First-principles data

Compound & Space group & Case & Functional & Remark & Enthalpy of formation [eV/atom] & measured \\
\hline
CsAuHgTe$_2$ & Cmme & - & r²SCAN & - & -0.57 & - \\
Zr$_2$Nb$_2$B$_3$ & C2/m & - & GGA-PBEsol & - & -0.41 & - \\
α-trizinc diphosphide & - & - & MACE-MPA-0 (machine-learned potential) & - & -0.20 & formation enthalpy = -160 kJ/mol, or -0.33 eV/atom (298 K, thermochemical tables) \\
Ti2FeCoSb2 & R3m & - & BEEF-vdW & - & -0.44 & - \\
Li$_2$SrGeS$_3$Se & Cm & - & WC & doubtful: it includes the strain energy of another functional's geometry & -1.30 & - \\
InGa$_6$N$_7$ & R3 & - & GGA-PBEsol & - & -0.48 & - \\
Cd$_5$HgSSe$_5$ & P3m1 & - & PET-MAD-S 1.6 (machine-learned potential) & - & -0.67 & - \\
RuIrNi4Si6 & Pmm2 & - & GGA-PBEsol & - & -0.57 & - \\
Mg$_3$Nb$_2$Se$_8$ & C2/m & - & SevenNet-l3i5 (machine-learned potential) & - & -0.80 & - \\
Ba2Cu2BiSbF2 & P4mm & - & HSE & doubtful: it includes the strain energy of another functional's geometry & -1.77 & - \\
Hf$_3$In & P6$_3$/mmc & - & r²SCAN & - & -0.16 & - \\
LaTa$_2$Si$_2$ & I4/mmm & - & PET-OMAD-S (machine-learned potential) & - & -0.55 & - \\
Pb$_3$HgTe$_4$ & P1 & - & AM05 & doubtful: it includes the strain energy of another functional's geometry & -0.29 & - \\
TiMoPbC & P6$_3$mc & - & rev-vdW-DF2 & doubtful: it includes the strain energy of another functional's geometry & -0.25 & - \\
BaNaBiS3 & P21/m & - & SCAN & doubtful: it includes the strain energy of another functional's geometry & -1.24 & - \\
SrH$_4$O$_2$Br$_2$ & C2/m & - & MACE-MPA-0 (machine-learned potential) & doubtful: it relaxed to a cell whose proportions differ from the given one's by over 8% & -1.58 & SrH4O2Br2 (phase not stated): formation enthalpy = -1330 kJ/mol (single crystal) \\
MgHfPtZn & P42/mmc & - & r²SCAN & - & -0.64 & - \\
CeRu2As2 & I4/mmm & - & DFT-LDA & - & -0.69 & - \\
Zn$_3$FeS$_4$ & I$\bar{4}$2m & - & MACE-MPA-0 (machine-learned potential) & - & -0.64 & - \\
YNi2Ga2 & Fddd & - & HSE & - & -0.58 & - \\
Ca2LiGa3Al4 & P-4m2 & - & PET-OMat-S (machine-learned potential) & - & -0.30 & - \\
Sn$_3$Ge$_2$Pb$_7$ & P3m1 & - & r²SCAN & - & 0.17 & - \\
ScCrO$_4$ & Cmcm & - & MS-B86bl & doubtful: it includes the strain energy of another functional's geometry & -2.34 & - \\
SrPbW$_2$O$_8$ & I$\bar{4}$ & - & r²SCAN & - & -2.49 & - \\
Be$_3$Mg$_3$SeTe$_5$ & P3m1 & - & r²SCAN & - & -0.76 & - \\
RhAu & I4$_1$/amd & - & r²SCAN & - & 0.15 & - \\
AuNiS$_2$ & P6$_3$/mmc & - & r²SCAN & - & -0.32 & - \\
InBiSe$_2$ & P4/mmm & - & revTPSS & doubtful: it includes the strain energy of another functional's geometry & -0.32 & - \\
NbPd$_6$Cu & Cmmm & atomic ordering with Cmmm symmetry & HSE & doubtful: it includes the strain energy of another functional's geometry & -0.38 & - \\
Mg$_2$Ge$_2$S$_3$Se & R$\bar{3}$m & - & PET-OMat-S (machine-learned potential) & - & -0.78 & - \\
SnAu & R-3m & - & GGA-PBEsol & - & -0.15 & SnAu (NiAs type, P63/mmc): formation enthalpy = -30.1 kJ/mol, or -0.156 eV/atom (298 K) \\
BaLaSn$_2$O$_6$ & P4/mmm & - & HSE & doubtful: it includes the strain energy of another functional's geometry & -2.25 & - \\